Task: estimate the PBEsol result for Nb3CoNi2Si3 [P3m1] (-1% biaxial strain in the (0001) plane).
Answer: calculated E_gap 0.00 eV

Task: estimate the HSE06 result for TaCu6Al5 [Cmmm] (+1.6% (001) biaxial strain).
Answer: calculated E_gap 0.00 eV

Task: estimate the SG4 result for MoCu2 [I4/mmm].
Answer: calculated E_gap 0.00 eV

Task: estimate the vdW-DF2 result for Sc2FeSn4Ge2 [I4/mmm].
Answer: calculated E_gap 0.00 eV

Q: What does PBEsol+U+SOC give for hcp Li [P63/mmc]?
A: The calculated E_gap is 0.00 eV.
Experiment gives Li (phase not stated) a band gap of 0 eV (a metal, no gap).

Task: estimate the LDA result for Co6BSiGe [P-6] (FM ordering).
Answer: calculated E_gap 0.00 eV

Task: estimate the HSE06 result for Nb3WSi2C6 [P3m1] (+1.5% shear, axes [11-20] and [0001]).
Answer: calculated E_gap 0.00 eV

Q: What does evGW0@PBEsol give for indium telluride chloride [C2/m] (remark: doubtful: the cells may differ in a second way, such as a distortion that only some of them made, so their differences needn't come from the stated change)?
A: The calculated E_gap is 2.45 eV.

Task: estimate the AM05 result for Pt2Ni [Cmcm] (lattice fixed to that of Ir2Ni).
Answer: calculated E_gap 0.00 eV

Task: estimate the HSE06 result for CuAuInAlTe4 [I-4].
Answer: calculated E_gap 0.79 eV

Q: What does N12 give for MnFeGe2 [P4/mmm] (-0.75% (100) biaxial strain)?
A: The calculated E_gap is 0.00 eV.

Q: What does HSE06 give for Rh2Pt4In7Sn [Pm] (uniaxial strain ε = -1.6% along [100])?
A: The calculated E_gap is 0.00 eV.

Task: estimate the LAK result for LaPtPO [P4/nmm].
Answer: calculated E_gap 0.00 eV

Q: What does PBEsol give for L10-ordered MnGa (uniaxial strain ε = +2% along [110]) (remark: not the ground state)?
A: The calculated E_gap is 0.00 eV.

Task: estimate the r²SCAN+D3(BJ) result for Bi4S3Te3 [Cm].
Answer: calculated E_gap 0.55 eV
When Bi2Te1.5S1.5 (alloy, R-3m) is measured, the band gap is 0.2 eV (ARPES at 10-80 K).

Task: estimate the HSE06 result for TiFe4In [F-43m] (remark: doubtful).
Answer: calculated E_gap 0.00 eV